{"formula": "Cs₂LiTlF₆", "sg": "R3̄m", "xc": "DFT-r2SCAN", "average volume per atom [Å³/atom]": 17}
{"formula": "BaScHO₂", "sg": "P4/mmm", "xc": "r2SCAN+rVV10", "average volume per atom [Å³/atom]": 14}
{"formula": "D022 ZrAl₃", "sg": "I4/mmm", "xc": "DFT-r2SCAN", "average volume per atom [Å³/atom]": 17}
{"formula": "ZrGeO₄", "sg": "I4₁md", "xc": "DFT-r2SCAN", "average volume per atom [Å³/atom]": 11, "expt.": "ZrGeO4 (I41/a): volume 10.41 Å³/atom (diffraction)"}
{"formula": "MnFe₂Pd", "sg": "Fm3̄m", "xc": "DFT-r2SCAN", "average volume per atom [Å³/atom]": 13}
{"formula": "ScZrTc", "sg": "I4mm", "xc": "r2SCAN+rVV10", "average volume per atom [Å³/atom]": 20}
{"formula": "WOSCl6", "sg": "P1", "xc": "rev-vdW-DF2", "average volume per atom [Å³/atom]": 25}
{"formula": "RbNa₂As", "sg": "Fm3̄m", "xc": "DFT-r2SCAN", "average volume per atom [Å³/atom]": 26}
{"formula": "BaNi₂Sb₂", "sg": "I4/mmm", "xc": "r2SCAN+rVV10", "average volume per atom [Å³/atom]": 22}
{"formula": "Na2PdS2", "sg": "C2/m", "xc": "r2SCAN+rVV10", "average volume per atom [Å³/atom]": 20}
{"formula": "BaGe4", "sg": "I4/mmm", "xc": "DFT-r2SCAN", "average volume per atom [Å³/atom]": 25}
{"formula": "Na₃PO₂S₂", "sg": "Fmm2", "xc": "r2SCAN+rVV10", "average volume per atom [Å³/atom]": 18, "expt.": "Na3PO2S2 (Pbca): volume 18.17 Å³/atom (diffraction)"}
{"formula": "CaAuAs", "sg": "P6₃/mmc", "xc": "r2SCAN+rVV10", "average volume per atom [Å³/atom]": 22}
{"formula": "Sr5Ca4C9S3", "sg": "P21", "xc": "DFT-r2SCAN", "average volume per atom [Å³/atom]": 19}
{"formula": "Nb2MoB", "sg": "Cmcm", "xc": "DFT-r2SCAN", "average volume per atom [Å³/atom]": 14}
{"formula": "ZrCu2", "sg": "I4/mmm", "xc": "DFT-PBE", "average volume per atom [Å³/atom]": 16}
{"formula": "LiPd2As", "sg": "Fm-3m", "xc": "DFT-r2SCAN", "average volume per atom [Å³/atom]": 14}
{"formula": "Tl₃AsO₄", "sg": "P3̄", "xc": "r2SCAN+rVV10", "average volume per atom [Å³/atom]": 20}
{"formula": "Mg₂Ti₄C₃O₃", "sg": "C2/m", "xc": "DFT-r2SCAN", "average volume per atom [Å³/atom]": 10}
{"formula": "scheelite-type SrZnF₄", "xc": "DFT-r2SCAN", "average volume per atom [Å³/atom]": 14, "expt.": "volume 14.42 Å³/atom (diffraction)"}
{"formula": "SrHgTeS", "sg": "Cmc21", "xc": "vdW-DF-cx", "average volume per atom [Å³/atom]": 29}
{"formula": "CaMgInP2", "sg": "R-3m", "xc": "r2SCAN+rVV10", "average volume per atom [Å³/atom]": 23}
{"formula": "LiPdH", "sg": "Pmmm", "xc": "DFT-r2SCAN", "average volume per atom [Å³/atom]": 10}
{"formula": "Hf₆TlBi", "sg": "Fm3̄m", "xc": "DFT-r2SCAN", "average volume per atom [Å³/atom]": 22}
{"formula": "SrSn2", "sg": "P-3m1", "xc": "DFT-r2SCAN", "average volume per atom [Å³/atom]": 33}
{"formula": "Ca₆SiN₂Se", "sg": "R32", "xc": "DFT-HSE06", "average volume per atom [Å³/atom]": 22}
{"formula": "SrLa₅Cd₂", "sg": "P4/mmm", "xc": "DFT-r2SCAN", "average volume per atom [Å³/atom]": 34}
{"formula": "Ba2InGaO5", "sg": "Imma", "xc": "DFT-r2SCAN", "average volume per atom [Å³/atom]": 16}
{"formula": "Na₄SrBi₂", "sg": "R3̄m", "xc": "r2SCAN+rVV10", "average volume per atom [Å³/atom]": 31}
{"formula": "KCO3", "sg": "P-1", "xc": "DFT-r2SCAN", "average volume per atom [Å³/atom]": 15, "expt.": "KCO3 (P21/c): volume 15.44 Å³/atom (diffraction)"}
{"formula": "HgCdBr4", "sg": "I-4", "xc": "HSE06+D3", "average volume per atom [Å³/atom]": 32}
{"formula": "V3RhH", "sg": "P42/mmc", "xc": "DFT (LDA)", "average volume per atom [Å³/atom]": 11}